Calculated properties

## ordered SrMg0.75Zn1.25N2 in P3m1, no. 156, gap: HSE06, wavelength: 193, period: 100, width: 30, height: 150
r2SCAN with the gap of HSE06, with independent particles results
real part of the film's complex refractive index at 193 nm: 2.12
film k at 193 nm: 1.16

## Sc25Pt4Au21Sn21Sb4 in R3m, no. 160
r2SCAN+rVV10, from the elastic constants results
longitudinal sound velocity vl (polycrystalline average): 4.43 km/s
transverse elastic wave velocity vt of the polycrystalline material: 2.42 km/s
Debye temperature θD calculated from elastic constants: 285 K

## SbS2 in P-3m1, no. 164
r2SCAN+rVV10 results
theoretical energy band gap: 0.0 eV

## LiGe2SbTe4 in R3m, no. 160
hybrid DFT (HSE06) results
theoretical minimum direct band gap: 1.09 eV

## CaMg2Bi2 in P-3m1, no. 164, temperature: 300
hybrid DFT (HSE06) results
maximum directional lattice thermal conductivity κ_lat at T = 300 K (BTE with HSE06 force constants): 4.62 W/(m·K)
direction-averaged LTC in the isotopically pure limit at 300 K (phonon BTE at the HSE06 level): 4.48 W/(m·K)
HSE06 four-phonon scattering fraction for heat-carrying modes at 300 K: 12 %
phonon MFP at 50% of cumulative κL at 300 K from the HSE06 Boltzmann transport equation: 56.2 nm
κL along a at 300 K (HSE06, BTE): 4.37 W/(m·K)
κ_lat along the b axis at 300 K from the phonon Boltzmann equation in HSE06: 4.37 W/(m·K)
measured: thermal conductivity 2.9 W/(m K) (polycrystal, 302 K, less the electrons' part)

## CuInTeS in I212121, no. 24
r2SCAN+rVV10 results
max. principal κL (300 K, BTE, r2SCAN): 6.07 W/(m·K)

## Dy2O3 in P-3m1
DFT (r2SCAN) results
clamped-ion dielectric permittivity ε(∞): 4.17
min. optical phonon freq. (Γ point): 107 1/cm
ω_max(Γ) with LO–TO splitting: 631 1/cm
measured: Dy2O3 (Ia-3): electronic permittivity 3.42 (optical region, evaporated thin film)

## Ag2CoFeO4 in R-3m, no. 166, gap: own, wavelength: 193, thickness: 500
r2SCAN+U results
theoretical absorption onset relative to the band gap: 0.25 eV
theoretical EP at the smallest direct gap: 0.03 eV
index of refraction at 193 nm: 1.20
birefringence (λ = 193 nm): 0.077